DFT results

formula	space group	system	measured	method	remark	computed band gap [eV]
Nb2Bi2SrO9	Cmc21	on the r2SCAN structure	band gap 3.43 eV (orthorhombic)	DD-r2SCANH with spin-orbit coupling	-	4.19
double perovskite WNiBa2O6	-	-	band gap 3.2 eV (powder, UV-visible diffuse reflectance)	vdW-DF-cx	-	1.50
Ag2KSbS3	P-1	on the r2SCAN structure	-	HSE06 with spin-orbit coupling	-	2.57
cubic CsSnCl3	Pm-3m	on the r2SCAN+rVV10 structure	band gap 2.83 eV (cubic perovskite, powder, 300 K, UV-visible diffuse reflectance)	an optimally tuned hybrid with spin-orbit coupling	-	1.21
Sr2SnSe5	P21212	-	-	HSE06	-	1.87
Nb3Se5Cl7	P21/m	on the r2SCAN+rVV10 structure	band gap 1.49 eV (monoclinic, 300 K)	G0W0@r2SCAN	-	2.27
KOH	P21/c	-	-	LDA	-	4.11
Mo2FeRbO8	P-3m1	-	-	r2SCAN0	-	5.32
Ba2V2Te2O11	P21/m	-	-	PBE0	-	5.43
PbVO2(SeO3)F	Pbca	on the r2SCAN structure	PbVO2(SeO3)F (orthorhombic): band gap 2.69 eV	PBE0	-	4.80
Ruddlesden-Popper TiSr2O4	I4/mmm	-	optical gap 3.46 eV (from a Tauc plot for an indirect gap, at an unstated temperature, by diffuse reflectance, on a powder)	HSE06	-	3.57
bixbyite-type Tm2S3	-	on the r2SCAN structure	Tm2S3 (cubic): band gap 2.43 eV	mBJ	4f levels left out	3.27